LiTaO3 (Pm-3m) | PBEsol | V/N 12.1 A^3/atom; vs experiment: LiTaO3 (R3c): volume = 10.56 Å³/atom (diffraction)
trigonal Sr6IrO (P-31m, trigonal) | PBEsol | bulk elastic modulus 18 GPa
tetragonal Co2Ni9As (P4/mmm, tetragonal), -2.4% biaxial strain parallel to (001), zero out-of-plane strain | r2SCAN | magnetization M 0.74 μ_B/atom
monoclinic BeSnPSb (Cc, monoclinic) | vdW-DF2 | E_f -0.10 eV per atom
monoclinic NbMoW4CN5 (Pm, monoclinic) | PBEsol | V/N 10.2 A^3/atom
orthorhombic ScInSi2O7 (Imma, orthorhombic), -1% equibiaxial strain in (001) | HSE06 | calculated minimum direct band gap 5.306 eV
monoclinic AgSnGe2Te4 (P2/m, monoclinic) | PET-OMat-S (machine-learned potential) | wavenumber of the lowest-lying optical phonon at the Brillouin zone centre (negative if imaginary) -43.82 cm-1
tetragonal CsAgCdS2 (I-4m2, tetragonal) | PBEsol | E_f -0.69 eV per atom
trigonal ZrPt2S2Se4 (P3m1, trigonal) | vdW-DF3-opt1 | density of states within about 0.2 eV of the Fermi energy 0.135 states/eV per atom
NbPd2 (Immm), +1% uniaxial strain along [100] | PBEsol | density of states within about 0.2 eV of the Fermi energy 0.619 states/eV per atom | mean Fermi speed 5.372 10⁵ m/s | strain energy 0.962 meV per atom | uniaxial tensile stress (negative in compression) 1.785 GPa
LaYAl2O6 (P-3m1) | PBEsol | V/N 12.5 A^3/atom
monoclinic LaSc3As4Se4 (Pm, monoclinic), +2.25% equibiaxial strain in (010) | PET-MAD-S 1.6 (machine-learned potential) | V/N 22.2 A^3/atom
tetragonal Hf4ZrMn5 (P4/mmm, tetragonal) | r2SCAN | E_f -0.03 eV per atom
cubic CsPbCl3 (Pm-3m), -2% biaxial strain in the (001) plane | PBEsol | mass density 4.361 g/cm^3 | average nearest-neighbor distance 2.988 angstrom | distance from cesium to the closest atom in its first coordination shell 3.884 angstrom | maximum first-shell bond length around cesium 3.935 angstrom | ε_⊥ (normal to the (001) plane) 0.568 %; vs experiment: unstrained CsPbCl3 (cubic perovskite, Pm-3m): density = 4.168 g/cm³ (323 K, X-ray density)
monoclinic Ge7C3 (Cm, monoclinic) | r2SCAN | mass density 5.662 g/cm^3 | average nearest-neighbor distance 2.012 angstrom | cell length a 11.79 angstrom | unit cell dimension b 3.529 angstrom | length of lattice vector c 8.798 angstrom | β (conventional cell) 119.2 deg
Yb4P2O (I4/mmm) | r2SCAN (remark: 4f levels left out) | hole effective mass (harmonic mean over directions) 0.522 m_e | median of the optical transition energies 4.700 eV